Compound & Symmetry & Functional & Theoretical band gap E_g [eV] & experiment \\
\hline
K₂PdP₂ & Cmcm & HSE06 & 0.0 & - \\
ordered Fe₂Te₀.₅Se₂.₅ & P1 & HSE06 & 1.3 & - \\
Mn₆BeB₂ & I4/mcm & r2SCAN & 0.0 & - \\
Cs2LuBr5 & Pnma & HSEsol & 5.3 & - \\
Fe₂GeO₅ & Cc & r2SCAN+U & 2.5 & - \\
RbBrF₂ & I4/mcm & r2SCAN+rVV10 & 3.1 & - \\
NiRhF8 & P-1 & r2SCAN+U & 0.3 & - \\
Fr₄Sn₂S₅ & Cm & HSE06 & 2.9 & - \\
Mn₃Pt₂Te₆I₂ & P3̄m1 & r2SCAN+rVV10 & 0.5 & - \\
FeS2O6F2 & P-1 & r2SCAN+U & 3.4 & - \\
BaMnBeAs₂ & P4/nmm & HSE06 & 0.9 & - \\
SrO & Cm & HSE06 & 2.1 & SrO (rocksalt, Fm-3m): band gap = 6.1 eV (powder, O K-edge XES and XAS) \\
K₂HfF₆ & P3̄m1 & HSE06 & 9.3 & - \\
LiBiF₆ & R3̄ & PBE & 2.8 & - \\
KBe2(BO3)F2 & R32 & HSE06 & 8.4 & optical gap = 8.43 eV (UV absorption edge) \\
K₂PdC₂ & P3̄m1 & HSE06 & 2.3 & optical gap = 2.55 eV (at the absorption edge's inflection point, at an unstated temperature, by diffuse reflectance, on a powder) \\